DFT results

| Crystal | Space group | System | Theory | Result | experiment |
|---|---|---|---|---|---|
| SnPb4Se5 | R-3m, rhombohedral | -1.2% strain applied along the [1-100] axis | r2SCAN | lattice parameter a 4.311 angstrom; c lattice constant 53.52 angstrom; D_calc 7.709 g/cc; mean distance to the closest neighbouring atom 3.056 angstrom; shortest Sn–X distance (X in the first shell) 3.014 angstrom; longest Sn–neighbour distance in the first coordination sphere 3.026 angstrom | - |
| PtCuF4 | Immm, orthorhombic | +3% strain applied along the [100] axis | r2SCAN | lattice parameter a 2.997 angstrom; cell length b 6.928 angstrom; c lattice constant 7.747 angstrom; D_calc 6.909 g/cc; mean distance to the closest neighbouring atom 1.941 angstrom; shortest Pt–X distance (X in the first shell) 1.976 angstrom | - |
| ordered Zr0.25Ti0.75Se3 | Cm, monoclinic | - | HSE06+D3 | lattice parameter a 10.61 angstrom; cell length b 7.179 angstrom; c lattice constant 10.22 angstrom; D_calc 5.507 g/cc; mean distance to the closest neighbouring atom 2.455 angstrom; cell angle beta (conventional cell) 113.6 deg | - |
| Ca2GeS4 | P2_1/m, monoclinic | - | HSE06 | lattice parameter a 6.562 angstrom; cell length b 6.685 angstrom; c lattice constant 7.739 angstrom; D_calc 2.881 g/cc; mean distance to the closest neighbouring atom 2.378 angstrom; cell angle beta (conventional cell) 107.4 deg | Ca2GeS4 (orthorhombic, Pnma): density = 2.58 g/cm³ |
| RuCo2NiPtAl5 | Amm2 | - | r2SCAN | lattice parameter a 3.052 angstrom; cell length b 4.041 angstrom; c lattice constant 20.19 angstrom; D_calc 8.102 g/cc; mean distance to the closest neighbouring atom 2.487 angstrom | - |
| C18H16Cl2N4Pd | P-1, triclinic | pressurized to 1 GPa | HSE06+D3 | lattice parameter a 6.919 angstrom; cell length b 7.629 angstrom; c lattice constant 9.312 angstrom; D_calc 1.902 g/cc; mean distance to the closest neighbouring atom 1.201 angstrom; shortest Cl–X distance (X in the first shell) 2.293 angstrom | C18H16Cl2N4Pd (P-1): a = 7.166, b = 7.916, c = 9.529 Å (293 K, X-ray diffraction, on the paper's own axes) |
| LaY2O4 | Cmcm, orthorhombic | - | r2SCAN | lattice parameter a 3.357 angstrom; cell length b 11.21 angstrom; c lattice constant 11.02 angstrom; D_calc 6.097 g/cc; mean distance to the closest neighbouring atom 2.298 angstrom; shortest O–X distance (X in the first shell) 2.231 angstrom | - |
| La2Cd2Ge | Cmcm, orthorhombic | +1.5% strain applied along the [100] axis | r2SCAN | lattice parameter a 4.365 angstrom; cell length b 28.46 angstrom; c lattice constant 4.605 angstrom; D_calc 6.677 g/cc; mean distance to the closest neighbouring atom 2.962 angstrom; shortest Cd–X distance (X in the first shell) 2.731 angstrom | - |
| Rh6CuNiAl4 | I4/mmm, tetragonal | (001) in-plane biaxial strain of -2.4% | PBEsol | lattice parameter a 4.089 angstrom; c lattice constant 18.15 angstrom; D_calc 9.276 g/cc; mean distance to the closest neighbouring atom 2.525 angstrom; shortest Al–X distance (X in the first shell) 2.507 angstrom; longest Al–neighbour distance in the first coordination sphere 3.096 angstrom | - |
| ordered AgTe0.25Se0.25S1.5 | P1, triclinic | - | r2SCAN | lattice parameter a 6.585 angstrom; cell length b 6.645 angstrom; c lattice constant 7.891 angstrom; D_calc 4.992 g/cc; mean distance to the closest neighbouring atom 2.364 angstrom | - |
| TiTaO4 | I-4m2, tetragonal | (001) in-plane biaxial strain of +1.6% | r2SCAN | lattice parameter a 3.973 angstrom; c lattice constant 9.648 angstrom; D_calc 6.385 g/cc; mean distance to the closest neighbouring atom 1.998 angstrom; shortest Ta–X distance (X in the first shell) 1.973 angstrom; longest Ta–neighbour distance in the first coordination sphere 2.018 angstrom | - |
| FePd8Cu2 | C2/m, monoclinic | (001) in-plane biaxial strain of +1% | PBEsol | lattice parameter a 13.76 angstrom; cell length b 3.885 angstrom; c lattice constant 5.987 angstrom; D_calc 11.17 g/cc; mean distance to the closest neighbouring atom 2.642 angstrom; shortest Fe–X distance (X in the first shell) 2.656 angstrom | - |
| C7H7ClN2S | P-1, triclinic | pressurized to 2 GPa | HSE06+D3 | lattice parameter a 5.109 angstrom; cell length b 8.408 angstrom; c lattice constant 8.805 angstrom; D_calc 1.688 g/cc; mean distance to the closest neighbouring atom 1.179 angstrom; mean first-shell distance ⟨R⟩ for the Cl site 1.717 angstrom | - |
| Mn3Fe3PdNi | Cmcm, orthorhombic | pressurized to 4.5 GPa | PBEsol | lattice parameter a 7.969 angstrom; cell length b 8.021 angstrom; c lattice constant 5.799 angstrom; D_calc 8.914 g/cc; mean distance to the closest neighbouring atom 2.438 angstrom; shortest Ni–X distance (X in the first shell) 2.406 angstrom | - |
| LaZnPS | R-3m, rhombohedral | - | PBEsol | lattice parameter a 4.316 angstrom; c lattice constant 33.15 angstrom; D_calc 4.980 g/cc; mean distance to the closest neighbouring atom 2.574 angstrom | - |
| SrMg3PbN4 | P1, triclinic | Cm site ordering, fraction of unlike pairs = 46% | HSE06 | lattice parameter a 12.14 angstrom; cell length b 3.486 angstrom; c lattice constant 8.597 angstrom; D_calc 5.371 g/cc; mean distance to the closest neighbouring atom 2.143 angstrom | - |
| Nb3WMo3 | Fmm2, orthorhombic | - | r2SCAN | lattice parameter a 3.204 angstrom; cell length b 4.540 angstrom; c lattice constant 31.95 angstrom; D_calc 10.72 g/cc; mean distance to the closest neighbouring atom 2.747 angstrom; shortest Nb–X distance (X in the first shell) 2.778 angstrom | - |
| ordered Mg0.5Hg0.5SiAs2 | C2, monoclinic | - | PBEsol | lattice parameter a 8.333 angstrom; cell length b 10.87 angstrom; c lattice constant 5.893 angstrom; D_calc 5.107 g/cc; mean distance to the closest neighbouring atom 2.430 angstrom | - |
| wolframite-type magnesium tungstate | P2/c, monoclinic | (001) in-plane biaxial strain of -0.5% | HSE06 | lattice parameter a 4.666 angstrom; cell length b 5.656 angstrom; c lattice constant 4.945 angstrom; D_calc 6.928 g/cc; mean distance to the closest neighbouring atom 1.870 angstrom; shortest W–X distance (X in the first shell) 1.788 angstrom | MgWO4 (wolframite, P2/c): a = 4.689, b = 5.675, c = 4.928 Å (powder x-ray diffraction, on the paper's own axes); unstrained MgWO4 (monoclinic, P2/c): density = 6.8 g/cm³ |
| C11H13ClN2O | P-1, triclinic | +1.5% strain applied along the [100] axis | HSE06+D3 | lattice parameter a 7.295 angstrom; cell length b 8.553 angstrom; c lattice constant 9.728 angstrom; D_calc 1.379 g/cc; mean distance to the closest neighbouring atom 1.155 angstrom; shortest O–X distance (X in the first shell) 1.004 angstrom | C11H13ClN2O (P-1): a = 7.348, b = 8.642, c = 9.832 Å (single crystal, 296 K, single-crystal X-ray diffraction, on the paper's own axes) |
| RhCu2Al3 | P-3m1, trigonal | - | r2SCAN | lattice parameter a 4.184 angstrom; c lattice constant 5.158 angstrom; D_calc 6.604 g/cc; mean distance to the closest neighbouring atom 2.549 angstrom | - |
| Hf3Zr3PtSb2 | P-62m, hexagonal | (11-20) in-plane biaxial strain of -0.5% | r2SCAN | lattice parameter a 7.765 angstrom; c lattice constant 3.675 angstrom; D_calc 10.75 g/cc; mean distance to the closest neighbouring atom 2.844 angstrom; shortest Hf–X distance (X in the first shell) 2.668 angstrom; longest Hf–neighbour distance in the first coordination sphere 2.672 angstrom | - |
| Rb2CoF4 | I4/mmm, tetragonal | collinear AFM, moments changing sign from one (110) plane to the next | PBEsol | lattice parameter a 4.132 angstrom; c lattice constant 13.50 angstrom; D_calc 4.405 g/cc; mean distance to the closest neighbouring atom 2.248 angstrom | Rb2CoF4 (K2NiF4 type, I4/mmm): a = 4.135, c = 13.67 Å |
| ordered PdTe0.5Se1.5 | Pc, monoclinic | (010) in-plane biaxial strain of +1.5% | rev-vdW-DF2 | lattice parameter a 6.447 angstrom; cell length b 6.204 angstrom; c lattice constant 6.461 angstrom; D_calc 7.419 g/cc; mean distance to the closest neighbouring atom 2.559 angstrom; shortest Te–X distance (X in the first shell) 2.651 angstrom | - |